ZrSe2 (Pbca, orthorhombic) | LDA | calculated smallest direct gap: 0.342 eV [expt.: ZrSe2 (P-3m1): smallest direct gap 1.61 eV]
K2MgSiTe4 (I-4, tetragonal) | HSE06 | calculated smallest direct gap: 2.505 eV
BaPO3 (Fm-3m, cubic) | r²SCAN | calculated smallest direct gap: 2.224 eV
HfSnS4 (P3m1, trigonal), -0.75% biaxial strain in the (0001) plane | mBEEF | calculated smallest direct gap: 2.193 eV